{"formula": "TiAl2", "sg": "Cmmm, no. 65", "case": "at 6 GPa", "xc": "EAM (force field)", "atomic volume [A^3/atom]": 16.0, "experiment": "TiAl2 (Cmmm) at ambient pressure: volume 16.09 Å³/atom (diffraction)"}
{"formula": "L12 Pd3Sn", "xc": "rSCAN", "atomic volume [A^3/atom]": 16.1, "experiment": "volume 15.71 Å³/atom (diffraction)"}
{"formula": "AlPb2TaO6", "sg": "I4/m, no. 87", "case": "at 6 GPa", "xc": "DFT-HSE06", "atomic volume [A^3/atom]": 11.7}
{"formula": "La4PtO8", "sg": "Cmmm", "xc": "DFT-r2SCAN", "atomic volume [A^3/atom]": 14.5}
{"formula": "ScIr2Cd", "sg": "Fm-3m, no. 225", "xc": "DFT-PBEsol", "atomic volume [A^3/atom]": 16.1}
{"formula": "C3H7NO2Te", "sg": "P212121", "xc": "r2SCAN+D3(BJ)", "atomic volume [A^3/atom]": 10.5}
{"formula": "La4NiO8", "sg": "Cmmm", "case": "-1% uniaxial strain along [001]", "xc": "DFT-PBEsol", "atomic volume [A^3/atom]": 13.4}
{"formula": "3R graphite (C)", "xc": "r2SCAN+rVV10", "atomic volume [A^3/atom]": 8.7, "experiment": "volume 8.74 Å³/atom (diffraction)"}
{"formula": "HfV2SnS8", "sg": "P2/m, no. 10", "case": "no spin", "xc": "r2SCAN+D3(BJ)", "atomic volume [A^3/atom]": 20.0}
{"formula": "Hg3PdGa2Al3", "sg": "P-62m, no. 189", "xc": "r2SCAN-L", "atomic volume [A^3/atom]": 19.5}
{"formula": "CaPt2Al", "sg": "P4/mmm", "xc": "SevenNet-l3i5 (machine-learned potential)", "atomic volume [A^3/atom]": 17.6}
{"formula": "InGaN2", "sg": "P3m1, no. 156", "xc": "PET-OMAD-S (machine-learned potential)", "atomic volume [A^3/atom]": 13.4}